We ran PBEsol on orthorhombic TaY₃O₇ (space group Cmcm, orthorhombic) and found that its formation enthalpy is -3.51 eV/atom.
We ran r2SCAN on a (010)-oriented monoclinic HgCd₂S₂Se surface (space group Cm, monoclinic) (6.2 Å thick film) and found that its CBM depth below vacuum is 4.21 eV.
When a (100)-oriented rutile VO₂ surface (space group P4₂/mnm, tetragonal) (11.4 Å thick film) is calculated with PBEsol (remark: doubtful), the ⟨d_NN⟩ is 1.834 Å, the film thickness t from the outermost nuclear positions is 11.09 Å and the shortest nearest-neighbor distance is 1.738 Å.
When a (0001)-oriented phenacite-type Ge₃N₄ surface (4.7 Å thick film) is calculated with HSE06@PBE, the theoretical band gap is 1.25 eV.
When a neutral missing Ta atom (VTa) in rhombohedral TaZrC₂ (space group R-3m, rhombohedral) (relative to the pure elements, supercell of 28 atoms) is calculated with PBEsol, the formation energy is 6.89 eV.
We ran MACE-MPA-0+D3(BJ) (machine-learned potential) on the (100) surface of rutile SnO2 (space group P42/mnm) (12.1 Å film) and found that its surface energy is 1.48 J/m2.
When a neutral H interstitial in Ge3Si7 (space group P1) (30-atom cell, Ge-rich) is calculated with PBE, the formation energy is 1.55 eV.
When a neutral missing Al atom (VAl) (site 2 of 3) in rhombohedral Al₃ScO₆ (space group R3, rhombohedral) (periodic cell with 40 atoms) is calculated with PBEsol, the average nearest-neighbor outward relaxation at the defect site is 0.199 Å and the largest atomic shift in the host crystal is 0.265 Å.
When a neutral missing Li atom (VLi) in orthorhombic LiB₂C₄ (space group Cmmm, orthorhombic) (periodic cell with 28 atoms) is calculated with PBE+D3(BJ), the electronic density of states near the Fermi level (within about 0.4 eV) is 0.222 states/eV per atom.
We ran r2SCAN on the (010) surface of BeHgZnTe3 (space group Cm) (8.5 Å film) and found that its ⟨d_NN⟩ is 2.513 Å, its film thickness t from the outermost nuclear positions is 7.041 Å and its shortest nearest-neighbor distance is 2.383 Å.
We ran PBE on the (10-10) surface of Mg6S3Te2Se (space group P31m) (6.4 Å film) and found that its CBM depth below vacuum is 3.21 eV.
We ran r2SCAN on BiTaS4 (space group Cm) (remark: doubtful: it includes the strain energy of another functional's geometry) and found that its formation enthalpy is -0.61 eV/atom.
We ran LDA on a neutral Mg vacancy in MgSb2O6 (space group P42/mnm) (36-atom cell, from the pure elements) (remark: doubtful: it includes the strain energy of another functional's geometry) and found that its formation energy is 10.59 eV.
We ran PW91 on hexagonal Sc₂YCs₆As₃Se₃ (space group P-62m, hexagonal) (remark: doubtful: it includes the strain energy of another functional's geometry) and found that its formation enthalpy is -0.81 eV/atom.
When a neutral missing Sc atom (VSc) (site 2 of 2) in rhombohedral AlGaSc₂O₆ (space group R3, rhombohedral) (periodic cell with 40 atoms) is calculated with HSEsol, the theoretical largest energy gap near the Fermi level is 4.292 eV, the theoretical occupied-unoccupied gap is 1.157 eV, the total spin moment per cell is 3 μ_B and the maximum site-projected spin moment is 0.642 μ_B.
When triclinic Sb₈Se₅STe₆ (space group P1, triclinic) is calculated with LDA (remark: doubtful: it includes the strain energy of another functional's geometry), the formation enthalpy is -0.14 eV/atom.
We ran r2SCAN on rhombohedral VInO₃ (space group R32, rhombohedral) and found that its electronic density of states near the Fermi level (within about 0.4 eV) is 0.196 states/eV per atom, its spin polarisation near the Fermi level is 99.30 % and its maximum site-projected spin moment is 1.557 μ_B.
We ran HSE06@PBE on a two-dimensional (2D) nanosheet of TlF-I (space group P4/nmm, tetragonal) (4L) and found that its theoretical band gap is 3.89 eV.
We ran PBE on cotunnite-type CaH₂ and found that its unit-cell edge length a is 5.902 Å, its length of lattice vector b is 3.571 Å and its lattice parameter c is 6.766 Å. As measured, it has a = 5.995, b = 3.598, c = 6.806 Å (293 K, diffraction, on the paper's own axes).
We ran MACE-MPA-0 (machine-learned potential) on a neutral missing Ga atom (VGa) (next to 4 As) in triclinic GaIn₂PAs₂ (space group P1, triclinic) (relative to the pure elements, supercell of 24 atoms) and found that its formation energy is 2.27 eV.
We ran r2SCAN on a sheet of Sn4SeS3 (space group Pm) (1 layer) (remark: doubtful) and found that its CBM depth below vacuum is 3.26 eV.
We ran PBEsol on Pb2CGe (space group R3m) and found that its lowest zone-center optical phonon frequency (negative if imaginary) is 38.46 1/cm.
When the (010) surface of FeAsS (space group P21/c) (8.4 Å film) is calculated with HSE06 (remark: doubtful: the step to a band edge, which was taken from another method's bands, may not hold here), the theoretical minimum vertical band gap is 1.023 eV. Experimentally, bulk FeAsS (P21/c) has a band gap of 0.78 eV.
We ran PBEsol on a neutral Te vacancy (6-fold site) in Sb4Se3Te3 (space group P-1) (30-atom cell, from the pure elements) and found that its formation energy is 1.69 eV.